cubic Mg2Si in Fm-3m, no. 225; LDA; calculated band gap E_g: 0.15 eV [experiment: band gap 0.77 eV (extrapolated to 0 K)]
(11-20)-oriented hexagonal SrHOBr surface in P63mc, no. 186, d_slab = 6.2 Å; HSE06; electron affinity: 1.56 eV
tetragonal MoOBr4 in I4, no. 79, neutral interstitial Br (Br_i), supercell of 30 atoms; LDA (remark: doubtful: the run may have ended in a false, metastable or unconverged electronic or spin state); net spin magnetic moment per cell: 0.000 μB; maximum atom-resolved spin moment: 0.002 μB
NiAs-type IrSn in P63/mmc, no. 194, Sn-site Co (CoSn), with 16.7% cobalt; r2SCAN; electronic density of states near the Fermi level (within about 0.4 eV): 0.535 states/eV per atom; near-E_F spin polarization: -20.31 %; net spin magnetic moment per cell: 2.984 μB; maximum atom-resolved spin moment: 2.370 μB
monoclinic ZrTi2Sn2S10 in C2/m, no. 12; rVV10; G_VRH: 19.45 GPa; VRH Young's modulus: 49.53 GPa; Poisson's ratio from the Hill-averaged bulk and shear moduli: 0.273
rhombohedral NiCu4Al2 in R3m, no. 160, Cu-site Pd (PdCu) (site 1 of 4), with 6.25% palladium; PBEsol; electronic density of states near the Fermi level (within about 0.4 eV): 0.428 states/eV per atom
monoclinic ordered Mg0.625Zn0.375 in C2/m, no. 12, Zn-site Au (AuZn) (next to 8 Mg and 4 Zn), 1/12 substitution; optB88-vdW (remark: doubtful); electronic density of states near the Fermi level (within about 0.4 eV): 0.301 states/eV per atom
tetragonal MgScZr in P4/nmm, no. 129, neutral Sc-on-Zr antisite defect (ScZr), supercell of 24 atoms; r2SCAN; average nearest-neighbor outward relaxation at the defect site: 0.010 Å; maximum displacement of a host atom from its unrelaxed position: 0.020 Å